formula  symmetry  case  theory  remark  result  measured
barium titanium iron oxide (Ba3TiFe2O9)  P-3m1  -  PBE0  doubtful  calculated widest gap near the Fermi level 0.753 eV; calculated gap between filled and empty levels 0.753 eV  -
gadolinium orthosilicate  P21/c  Sm_Gd defect (9-fold site), 1 of 8 replaced  HISS  doubtful  calculated widest gap near the Fermi level 5.602 eV  undoped Gd2SiO5 (monoclinic, P21/c): band gap = 5.95 eV (single crystal)
ZnCd5S3Te3  Cm  Ga_Cd defect (site 2 of 5), 1 of 15 replaced  hybrid DFT (HSE06)  -  calculated widest gap near the Fermi level 1.111 eV; calculated gap between filled and empty levels 0.000 eV  -
nickel orthogermanate  Fd-3m  Au_Ni defect, 1 of 8 replaced  SOGGA11-X  doubtful: the moment doesn't fit the electron count, so bands are partly filled on this k-mesh  calculated widest gap near the Fermi level 1.121 eV; calculated gap between filled and empty levels 0.000 eV; net spin moment of the cell 14 μB; largest spin moment on one atom 1.761 μB  -
AgYBaSSe2  Cmcm  -  DFT (PBEsol)  -  calculated widest gap near the Fermi level 1.187 eV; calculated gap between filled and empty levels 1.187 eV  -
Hf3Ti2S2Se8  C2/m  neutral S-on-Se antisite (site 3 of 4), 45-atom cell  r2SCAN+D3(BJ)  -  calculated widest gap near the Fermi level 0.260 eV; calculated gap between filled and empty levels 0.260 eV  -
CsRbOsO4  I-4  K substituting for Rb, 1 in 4  CAM-B3LYP  -  calculated widest gap near the Fermi level 5.844 eV; calculated gap between filled and empty levels 5.844 eV  -
Sr5Cu2O8  I4/mmm  -  DFT (r2SCAN)  -  calculated widest gap near the Fermi level 0.824 eV; calculated gap between filled and empty levels 0.824 eV  -
Ge4SSeTe2  R3m  I substituting for Te (site 1 of 2), 1 in 8  DFT (r2SCAN)  -  calculated widest gap near the Fermi level 0.436 eV; calculated gap between filled and empty levels 0.000 eV  -
AlIn2AsSb2  P3m1  -  hybrid DFT (HSE06)  -  calculated widest gap near the Fermi level 0.369 eV; calculated gap between filled and empty levels 0.369 eV  -
scheelite-type scandium orthovanadate  I41/a  v_O[0] defect, supercell size: 24 atoms  hybrid DFT (HSE06)  doubtful  calculated widest gap near the Fermi level 2.510 eV  undoped ScVO4 (I41/amd): optical gap = 3.49 eV (77 K, lowest band of the luminescence excitation spectrum)
Zn6SeTe5  Pm  V_Zn[0] defect (site 2 of 6), supercell size: 24 atoms  hybrid DFT (HSE06)  -  calculated widest gap near the Fermi level 1.882 eV; calculated gap between filled and empty levels 0.000 eV  -
sodium metaniobate  R3c  Hg_Na defect, 1 of 8 replaced  TPSSh  -  calculated widest gap near the Fermi level 2.344 eV; calculated gap between filled and empty levels 0.926 eV; net spin moment of the cell 1 μB; largest spin moment on one atom 0.463 μB  undoped NaNbO3 (Pbcm): band gap = 3.48 eV
BeAg2GeS4  I-4  -  TPSSh  -  calculated widest gap near the Fermi level 2.417 eV; calculated gap between filled and empty levels 2.417 eV  -
barium ferroniobate  Fm-3m  V_Nb[0] defect, supercell size: 40 atoms  DFT-LDA  not the ground state; doubtful: the moment doesn't fit the electron count, so bands are partly filled on this k-mesh  calculated widest gap near the Fermi level 0.397 eV; calculated gap between filled and empty levels 0.000 eV  -
kesterite-type CZGeS  -  Pb_Zn defect, 1 of 5 replaced  DD-r2SCANH  -  calculated widest gap near the Fermi level 1.787 eV; calculated gap between filled and empty levels 1.787 eV  undoped Cu2ZnGeS4 (I-4): band gap = 2.07 eV (300 K, optical transmission)
mercury zinc oxide (HgZn2O3)  Fdd2  -  hybrid DFT (HSE06)  doubtful  calculated widest gap near the Fermi level 0.927 eV  -
calcium monophosphide  P-62m  As_P defect (site 2 of 2), 1 of 36 replaced  hybrid DFT (HSE06)  -  calculated widest gap near the Fermi level 0.999 eV; calculated gap between filled and empty levels 0.999 eV  -
SnGe5Te6  Pm  Sb substituting for Ge (site 3 of 3), 1 in 10  hybrid DFT (HSE06)  -  calculated widest gap near the Fermi level 0.281 eV; calculated gap between filled and empty levels 0.000 eV  -
ZnWO4  P2/c  Ga substituting for W, 1 in 4  hybrid DFT (HSE06)  -  calculated widest gap near the Fermi level 1.760 eV; calculated gap between filled and empty levels 0.371 eV; net spin moment of the cell 3 μB; largest spin moment on one atom 0.755 μB  -
AgBC4N4  P-43m  Cr substituting for Ag, 1 in 4  hybrid DFT (HSE06)  -  calculated widest gap near the Fermi level 3.070 eV; calculated gap between filled and empty levels 3.070 eV; net spin moment of the cell 5 μB; largest spin moment on one atom 3.615 μB  -
SiN2  Pa-3  Cl substituting for N, 1 in 16  RS-DDH  -  calculated widest gap near the Fermi level 4.377 eV; calculated gap between filled and empty levels 4.377 eV  -
disodium tetraselenide  I-42d  Sr_Na defect (site 1 of 2), 1 of 16 replaced  r2SCAN+D3(BJ)  -  calculated widest gap near the Fermi level 1.216 eV; calculated gap between filled and empty levels 0.000 eV  -
LaSi2TaO8  I-4  N_O defect (site 2 of 2), 1 of 32 replaced  Hartree-Fock  doubtful: the cells may differ in a second way, such as a distortion that only some of them made, so their differences needn't come from the stated change  calculated widest gap near the Fermi level 11.83 eV; calculated gap between filled and empty levels 11.83 eV  -
CdZn2S2Te  P3m1  neutral Te vacancy, 24-atom cell  r2SCAN0  -  calculated widest gap near the Fermi level 2.367 eV; calculated gap between filled and empty levels 2.367 eV  -
InAl6N7  Imm2  Mg substituting for Al (site 2 of 3), 8.33% Mg  hybrid DFT (HSE06)  doubtful: the moment doesn't fit the electron count, so bands are partly filled on this k-mesh  calculated widest gap near the Fermi level 2.647 eV; calculated gap between filled and empty levels 0.000 eV; net spin moment of the cell 0.500 μB; largest spin moment on one atom 0.186 μB  -
cadmium(II) sulfide  R3m  Se_S defect (site 3 of 3), 1 of 12 replaced  hybrid DFT (HSE06)  -  calculated widest gap near the Fermi level 2.081 eV; calculated gap between filled and empty levels 2.081 eV  undoped CdS (wurtzite, P63mc): band gap = 2.42 eV (at Γ)
ErBi2O4I  P4/mmm  neutral I-on-Bi antisite, 32-atom cell  DFT (PBEsol)  -  calculated widest gap near the Fermi level 0.362 eV; calculated gap between filled and empty levels 0.362 eV  -
SrCuBiS3  Cmcm  -  hybrid DFT (HSE06)  -  calculated widest gap near the Fermi level 2.365 eV; calculated gap between filled and empty levels 2.365 eV  -
Cu2Sc2Sr3O5Se2  I4/mmm  V_Sc[0] defect, supercell size: 28 atoms  B3PW91  doubtful: the moment doesn't fit the electron count, so bands are partly filled on this k-mesh  calculated widest gap near the Fermi level 2.551 eV; calculated gap between filled and empty levels 0.000 eV; net spin moment of the cell 1.5 μB; largest spin moment on one atom 0.424 μB  undoped Cu2Sc2Sr3O5Se2 (I4/mmm): band gap = 2.9 eV
YInAl6N8  Pm  neutral Al vacancy (site 2 of 6), 32-atom cell  B3LYP  doubtful  calculated widest gap near the Fermi level 1.517 eV  -
RhTeBr  P3m1  -  BEEF-vdW  -  calculated widest gap near the Fermi level 1.067 eV; calculated gap between filled and empty levels 1.067 eV  -